* In4Ga4S3Se5 (Pm, monoclinic), neutral Se-on-S antisite defect (Se_S) (next to 1 Ga and 2 In), 32-atom supercell: PBE+D3(BJ) mean outward displacement of first-shell atoms from the defect site 0.033 angstrom, largest displacement magnitude among host-lattice atoms 0.043 angstrom
* Mn3Sn (P63/mmc), (0001) surface, 6.5 Å film: GGA-PBE mean nearest-neighbour distance 2.578 angstrom, height difference between the highest and lowest nuclei in the film 4.882 angstrom, separation of the closest pair of atoms 2.502 angstrom
* In2Al3As2P3 (Cm, monoclinic): MACE-MPA-0 (machine-learned potential) polycrystalline longitudinal elastic wave velocity vl 5.656 km/s, transverse elastic wave velocity in the polycrystal 2.985 km/s, elastic-constant Debye temperature TD 345.2 K
* zinc-blende InAs (F-43m), neutral In vacancy, 32-atom cell: HSE06+D4 (remark: doubtful: the moment doesn't fit the electron count, so bands are partly filled on this k-mesh) calculated HOMO-LUMO gap 0.000 eV, cell spin magnetic moment 0.750 μB, largest on-site spin moment 0.037 μB
* gold(111) surface, 14.2 Å thick: PBE+D4 vacuum work function 5.27 eV; vs expt.: work function 5.3 eV (single crystal, (111) face)
* SrSn3 (Pm-3m, cubic): WC (remark: doubtful) electronic density of states near the Fermi level (within about 0.4 eV) 0.454 states/eV per atom
* HfZrCrN3 (P3m1, trigonal): GGA-PBE electronic density of states near the Fermi level (within about 0.4 eV) 0.302 states/eV per atom, largest on-site spin moment 1.857 μB
* WC-type molybdenum phosphide(11-20) surface, 9.6 Å thick: GGA-PBEsol electronic density of states near the Fermi level (within about 0.2 eV) 0.892 states/eV per atom
* MgZn2O3 (P3m1, trigonal), neutral O monovacancy (V_O) (site 5 of 6), pure-element reservoirs, 36-atom supercell: GGA-PBE formation energy E_f 5.25 eV
* Ti2NbN3(010) surface (Immm, orthorhombic), 8.6 Å thick: GGA-PBE γ_surf 1.27 J m⁻²
* AuCu2AsS4 (P-42m, tetragonal): RPBE electronic density of states near the Fermi level (within about 0.4 eV) 0.441 states/eV per atom
* Co2GeSi(100) surface (P21, monoclinic), 9.0 Å thick: GGA-PBE vacuum work function 4.30 eV
* CsRbSnI6 (F-43m, cubic): GGA-PBEsol volume per atom 42.4 Å³ per atom
* CoAg2Cu (C2/m), (010) surface, 6.7 Å film: SevenNet-0 (machine-learned potential) γ_surf 1.09 J m⁻²
* Mg2Zn2SnSiO8 (Imm2, orthorhombic): AM05 calculated VBM–CBM gap 1.83 eV
* PtCu3 (Pm-3m, cubic), neutral Cu monovacancy (V_Cu), Cu-rich limit, 32-atom supercell: PET-OMat-S (machine-learned potential) formation energy E_f 1.30 eV
* Ga2Al2Se3S (P3m1, trigonal): LDA calculated largest spacing between adjacent energy levels near the Fermi level 1.005 eV, calculated HOMO-LUMO gap 1.005 eV
* ScAlN2(010) surface (C2/m, monoclinic), 4.5 Å thick: BLYP calculated VBM–CBM gap 0.39 eV
* TiMo (Pm-3m, cubic), vanadium incorporated on the Mo sublattice, substituted fraction x = 1/16: GGA-PBEsol a-axis lattice constant 3.124 angstrom, mean distance between the dopant and its 8 nearest neighbours 2.712 angstrom, relative change in volume per atom -0.177 %
* CoFe (P2/c): MEAM (force field) volume per atom 11.4 Å³ per atom; vs expt.: CoFe (Pm-3m): volume 11.66 Å³/atom (diffraction)
* BiSbSeTe2 (P2/m, monoclinic), isolated sheet, 2L: r²SCAN+D3(BJ) mean nearest-neighbour distance 2.998 angstrom, vertical height h between the lowest and highest atoms 17.43 angstrom, average layer spacing d_avg 10.25 angstrom
* BaSrHfTiO6 (I-4, tetragonal): GGA-PBE (remark: doubtful: it includes the strain energy of another functional's geometry) formation energy -3.25 eV atom⁻¹
* Ge2Si3(001) surface (C2/m, monoclinic), H-passivated thin film, t = 5.4 Å: GGA-PBEsol E_vac − E_VBM 5.29 eV
* Ag2ClBr (R-3m), (11-20) surface, 7.9 Å film: HSE06@PBE calculated Eg (direct) 2.405 eV
* K2RhF6, (10-10) film, about 10 Å thick: AM05 electronic density of states near the Fermi level (within about 0.2 eV) 0.820 states/eV per atom, spin polarisation near the Fermi level -96.40 %, largest on-site spin moment 0.644 μB
* FePd3(110) surface (Pmmm, orthorhombic), 6.7 Å thick: GGA-PBE (remark: doubtful) spin polarisation near the Fermi level -47.33 %
* ThGaSi(100) surface (I-4m2, tetragonal), 8.3 Å thick: GGA-PBEsol γ_surf 1.37 J m⁻²
* ScCuS2 (P3m1), (11-20) surface, 7.5 Å film: GGA-PBE calculated VBM–CBM gap 1.45 eV; vs expt.: bulk ScCuS2 (P3m1): band gap 1.8 eV (optical absorption)
* Ag4SSe (Amm2, orthorhombic): GGA-PBE a-axis lattice constant 7.915 angstrom, b lattice parameter 4.651 angstrom, c 7.712 angstrom
* Heusler TiFe2Sn(110) surface, 4.2 Å thick: GGA-PBE (remark: doubtful) electronic density of states near the Fermi level (within about 0.2 eV) 1.590 states/eV per atom
* NbMo (P2/m, monoclinic): GGA-PBEsol separation of the closest pair of atoms 2.649 angstrom
* HfZrTiN3 (Imm2), neutral Ti-on-Zr antisite, 30-atom cell, from the pure elements: GGA-PBEsol formation energy E_f 0.11 eV